[LDA] Y2AlSi2 [Immm], +1% biaxial strain in the (001) plane: average volume per atom = 20 Å³/atom; vs measured: unstrained Y2AlSi2 (Immm): volume 20.17 Å³/atom (diffraction)
[MACE-MPA-0+D3(BJ) (machine-learned potential)] Sn2Pb4SiO8 [I-4m2, no. 119]: average volume per atom = 20 Å³/atom
[HSE06] SrCaAu2Zn [Imm2, no. 44], +2% uniaxial strain along [001]: average volume per atom = 26 Å³/atom
[r2SCAN] ordered In0.5Al0.5Sb [C222, no. 21]: average volume per atom = 26 Å³/atom